Simulation summary

LDA gives MnTiO4 (Cmmm) (+0.8% biaxial strain in the (100) plane) a computed Eg of 0.16 eV.
PBE gives ordered In0.25Ga0.75N (No. 156) ((0001)-plane biaxial strain: +1%) a computed Eg of 0.62 eV. Measurements on In0.25Ga0.75N (alloy, wurtzite, P63mc) find a band gap of 2.71 eV (film, spectroscopic ellipsometry).
HSE06@PBE predicts that tungsten trisulfide (No. 130) has a computed Eg of 1.47 eV.
GW (G₀W₀@PBE) gives galena (PbS) (Fm-3m) (+1% biaxial strain in the (001) plane, other dimensions held) a computed Eg of 0.88 eV. Measurements on unstrained PbS (NaCl type, Fm-3m) find a band gap of 0.42 eV.
PW91 gives Co4NiSi10 (I4/m) a computed Eg of 0.00 eV.
GW (G₀W₀@LDA) predicts that wurtzite AlSb (P63mc) has a computed Eg of 1.29 eV. Experiment gives AlSb (sphalerite, F-43m) a band gap of 1.58 eV (300 K, indirect).
PBEsol gives delafossite AgInO2 (R-3m) (-0.5% biaxial strain in the (0001) plane) a computed Eg of 0.27 eV. In experiments on unstrained AgInO2 (α, delafossite, R-3m), the band gap is 1.92 eV.
r2SCAN gives Ga2InP2As (No. 44) a computed Eg of 1.23 eV.
PBE0@PBE gives cesium hexafluorobromate (No. 148) a computed Eg of 6.10 eV.
PBE+D3 gives ordered Ga0.5Al0.5N (No. 156) (external pressure of 20 GPa) a computed Eg of 3.44 eV.
LDA gives germanium difluoride (No. 62) a computed Eg of 3.99 eV.
LAK gives beta′-AgZn (biaxially strained by -2.25% in the (001) plane, cell otherwise fixed) a computed Eg of 0.00 eV. When unstrained AgZn (phase not stated) is measured, the band gap is 0 eV (metallic, no gap).